{"compound": "wurtzite BP", "space_group": "P63mc", "system": "+1.5% biaxial strain in the (10-10) plane, other dimensions held", "observed": "BP (F-43m): smallest direct gap 4.25 eV (film, photo- and electroreflectance)", "method": "HSE06", "theoretical Eg^dir [eV]": 3.568}